When LiPb (R-3m) is measured, the volume is 22.21 Å³/atom (diffraction). At the DFT-PBEsol level, LiPb (P-6m2) shows a volume of 22.9 Å³/atom. At the DFT-PBE level, BiSbS3 (C2) (+2.4% biaxial strain in the (100) plane) shows a mean electron mass of 0.45 m_e. At the revPBE level, SrCaTi2O6 (Amm2) shows a calculated band gap of 2.17 eV. According to DFT-r2SCAN, ordered Sn0.3Si0.7 (R3m) has a hole mass (harmonic mean over directions) of 0.162 m_e. According to PBE+D3(BJ), Mo4SSe5Te2 (P3m1) (P3m1 order with 12% unlike pairs) has an energy of formation of -0.59 eV/atom. In experiments on LiBr (NaCl structure, Fm-3m), the Young's modulus is 37.67 GPa (polycrystal, 298 K, Voigt-Reuss-Hill average of single-crystal constants, from single-crystal elastic constants) and the longitudinal speed of sound is 3.622 km/s (polycrystal, derived from elastic constants and density, VRH average). In experiments on LiBr (rock salt, Fm-3m), the shear modulus is 15.06 GPa (295 K, Hill average of single-crystal elastic constants, ultrasonic pulse) and the Poisson's ratio is 0.259 (300 K, Hill average of single-crystal elastic constants, ultrasonic pulse). At the DFT-r2SCAN level, lithium bromide (LiBr) (P6_3/mmc) shows a shear modulus (Hill average) of 16.87 GPa, a Young's modulus (Hill average) of 42.25 GPa, an energy relative to the rocksalt structure of 10.92 meV/atom, a Poisson's ratio (Hill average) of 0.252 and a longitudinal speed of sound in a polycrystal of 3.822 km/s. According to DFT-PBEsol, K2MgTiO4 (Pmm2) (remark: doubtful) has a hole mass (harmonic mean over directions) of 1.680 m_e. At the DFT-PBEsol level, BaSrNiWO6 (F-43m) shows a volume of 12.5 Å³/atom. According to DFT-r2SCAN, glaserite-type K3NaSe2O8 (P-3m1) has a calculated smallest direct gap of 4.704 eV. According to PBE0, InSc2N3 (I4/mmm) has a calculated smallest direct gap of 2.400 eV. At the DFT-HSE06 level, BaPbBr6 (R-3m) shows a calculated band gap of 0.00 eV. According to DFT-PBEsol, Cs2CdPbBr6 (Fm-3m) has an energy of formation of -1.39 eV/atom. At the optB88-vdW level, ZnSn3O4 (P4mm) (at 3 GPa) shows a calculated smallest direct gap of 1.430 eV. In experiments on Zr (P63/mmc), the C44 is 32.1 GPa (hexagonal, single crystal, 298 K), the Poisson's ratio is 0.33 (α, hcp, polycrystal), the longitudinal speed of sound is 4.695 km/s (polycrystal, 298 K, ultrasonic), the transverse speed of sound is 2250 m/s (hexagonal, 298 K) and the Debye temperature is 290 K (calorimetric, low-temperature limit). According to PET-MAD-S 1.6 (machine-learned potential), α-zirconium (P6_3/mmc) has an elastic constant C44 of 23.00 GPa, a Poisson's ratio (Hill average) of 0.329, a longitudinal speed of sound in a polycrystal of 4.414 km/s, a transverse speed of sound in a polycrystal of 2.228 km/s and an elastic Debye temperature of 259.3 K. At the rev-vdW-DF2 level, Mn2Sb2O5 (P-3m1) (at 4.5 GPa) (remark: doubtful: the average over energy may be far from the value at the Fermi level itself, and can even change the other way) shows a density of states within about 0.2 eV of the Fermi level of 0.148 states/eV per atom and a spin polarisation near the Fermi level of 51.34 %. At the DFT-PBE level, NaHTa2O6 (R3) shows a volume of 12.9 Å³/atom.